Simulation summary

PBE+D3(BJ) run on V3S4Se2 (P-3m1) finished: volume = 17.0 Å³ per atom
PBEsol run on Bi₃InN₄ (I4/mmm, No. 139) finished: volume = 15.6 Å³ per atom
vdW-DF-C09 run on ordered GaSe₀.₅S₀.₅ (P6̄m2, No. 187) finished: volume = 23.1 Å³ per atom
PBEsol run on Mg5ZnO6 (P4/mmm) finished: volume = 9.4 Å³ per atom
PBEsol run on sphalerite (ZnS), biaxially strained by -1% in the (111) plane finished: volume = 19.0 Å³ per atom [experiment: unstrained ZnS (F-43m): volume 19.84 Å³/atom (diffraction)]
PBEsol run on HfZr4O10 (R-3m), at 10 GPa finished: volume = 10.4 Å³ per atom
PBE run on Ga₂NP (P3m1, No. 156), biaxially strained by -4.5% in the (0001) plane finished: volume = 15.0 Å³ per atom
SevenNet-l3i5 (machine-learned potential) run on Hf4TiCN4 (R3m) finished: volume = 11.5 Å³ per atom
MACE-MPA-0 (machine-learned potential) run on B₂Al₄PAs₅ (Cm, No. 8) finished: volume = 19.7 Å³ per atom
rigid-ion Morse (force field) run on SnSi2O6 (C2), -2% uniaxial strain along [100] finished: volume = 14.6 Å³ per atom
PBE run on zinc blende HfC, uniaxial strain ∥ [001]: -1.5% finished: volume = 16.1 Å³ per atom
LDA run on Ga₄N₂PAs (Imm2, No. 44) finished: volume = 19.1 Å³ per atom
PET-OMat-S (machine-learned potential) run on rock salt InAs (Fm3̄m, No. 225) finished: volume = 23.8 Å³ per atom [experiment: InAs (F-43m): volume 27.79 Å³/atom (diffraction)]
PBE run on ordered Mg₀.₂Cd₀.₄Zn₀.₄S (R3m, No. 160) finished: volume = 23.1 Å³ per atom
PBEsol+U run on ordered SrZr₀.₅Ti₀.₅O₃ (Pmm2, No. 25) (remark: doubtful) finished: volume = 13.1 Å³ per atom
PBEsol run on ordered Ga₀.₅Al₀.₅As (P3m1, No. 156) finished: volume = 22.8 Å³ per atom